Calculated properties

HSE06 gives RbBrF2 (R-3m) a calculated direct gap E_g,dir of 4.702 eV, a C11 of 19.98 GPa, a C12 of 10.30 GPa, a C13 of 13.06 GPa, a C33 of 25.40 GPa and a C44 of -0.32 GPa.

HSE06 predicts that tetragonal SrPb2SnTe4 (No. 123) ([110]–[001] shear strain: +0.75%) has a calculated direct gap E_g,dir of 1.225 eV and a hole conductivity effective mass (directional harmonic mean) of 0.177 m_e.

TPSSh gives trigonal GaAl2As3 (No. 156) (+3.6% equibiaxial strain in (0001), other strain components zero) a calculated direct gap E_g,dir of 1.290 eV.

r2SCAN predicts that monoclinic Ag2ZnSiSSe3 (No. 8) has a calculated direct gap E_g,dir of 1.055 eV.

When Cu2CdSiS4 (orthorhombic, Pmn21) is measured, the band gap is 2.45 eV. TPSS gives Cu2CdSiS4 (I-42m) a calculated direct gap E_g,dir of 1.158 eV.

LDA predicts that monoclinic C7H3F2As (No. 11) has a calculated direct gap E_g,dir of 2.494 eV.

HSE06 predicts that triclinic TeSe3O (No. 1) ((001) in-plane biaxial strain of +1.5%) has a calculated direct gap E_g,dir of 1.954 eV.

In the lab, ZnSb2O6 (P42/mnm) shows a band gap of 3.31 eV (single crystal, 295 K, UV-vis absorption edge). B3PW91 gives trigonal ZnSb2O6 (zinc antimonate) (No. 162) a calculated direct gap E_g,dir of 3.544 eV.

Experimentally, In0.25Ga0.75N (alloy, wurtzite, P63mc) has a band gap of 2.71 eV (film, spectroscopic ellipsometry). DD-RSH-CAM gives InGa3N4 (R3m) a calculated direct gap E_g,dir of 1.801 eV.

HSE06+D3(BJ) gives rhombohedral Li2TeBr6 (No. 148) a calculated direct gap E_g,dir of 3.370 eV and a hole conductivity effective mass (directional harmonic mean) of 1.874 m_e.

r2SCAN predicts that monoclinic La2YIn3Te6 (No. 12) has a calculated direct gap E_g,dir of 1.054 eV.

DD-RSH-CAM gives tetragonal BaCdAsF (No. 129) (under uniaxial strain of -1.5% in the [001] direction) a calculated direct gap E_g,dir of 1.840 eV.

r2SCAN+D3(BJ) predicts that tetragonal CO2 (carbon dioxide) (No. 136) has a calculated direct gap E_g,dir of 7.740 eV.

As measured, unstrained FeSi (P213) has a smallest direct gap of 0.08 eV (single crystal, 4.2 K, infrared reflectivity and THz spectroscopy). HSE06 gives epsilon-iron monosilicide (No. 198) ((110) in-plane biaxial strain of -4.5%) a calculated direct gap E_g,dir of 1.421 eV, a median photon energy of the optical transitions of 4.805 eV, an elastic strain energy of 87.46 meV per atom and an average of the two in-plane principal stresses (tension taken as positive) of -31.79 GPa.

HSE06 gives hexagonal AuGaO2 (No. 194) (remark: doubtful: differences from other cells or methods may come from unequal k-meshes, smearings or other settings) a calculated direct gap E_g,dir of 2.765 eV.

HSE06 gives MgBePbGeAs4 (C2) (on the lattice of MgBeSnPbAs4) a calculated direct gap E_g,dir of 0.595 eV.

As measured, Sr2V2O7 (P-1) has a band gap of 2.97 eV (powder, UV-visible absorption edge). sX-LDA predicts that monoclinic Sr2V2O7 (distrontium divanadate) (No. 12) has a calculated direct gap E_g,dir of 5.088 eV.

LDA gives trigonal InAlPAs (No. 156) a calculated direct gap E_g,dir of 0.779 eV.

PBEsol predicts that B7N4P3 (I-4m2) (+2% uniaxial strain along [100]) has a calculated direct gap E_g,dir of 0.360 eV.

HSE06 predicts that monoclinic In2PbCl2Br2 (No. 12) (+2.4% equibiaxial strain in (001), other strain components zero) has a calculated direct gap E_g,dir of 2.535 eV.

HSE06 gives Sc2GeO5 (C2/c) (-1% uniaxial strain along [010]) a calculated direct gap E_g,dir of 6.231 eV.

Measurements on unstrained CdSnP2 (chalcopyrite, I-42d) find a band gap of 1.17 eV (298 K, direct). HSE06 predicts that chalcopyrite cadmium tin diphosphide (No. 122) ([110]–[001] shear strain: +3.6%) has a calculated direct gap E_g,dir of 1.109 eV, a hole conductivity effective mass (directional harmonic mean) of 0.187 m_e, an elastic strain energy of 4.574 meV per atom and a τ_shear of 1.598 GPa.

HSE06+D3(BJ) gives monoclinic AsCl3 (butter of arsenic) (No. 14) (at 8 gigapascals) a calculated direct gap E_g,dir of 3.886 eV and a hole conductivity effective mass (directional harmonic mean) of 1.962 m_e.

HSE06 gives hexagonal KNbS2 (No. 187) a calculated direct gap E_g,dir of 1.628 eV, a VRH shear modulus G of 49.99 GPa, an E_Hill of 123.7 GPa, a C11 of 152.4 GPa, a C12 of 52.46 GPa and a C13 of 32.15 GPa.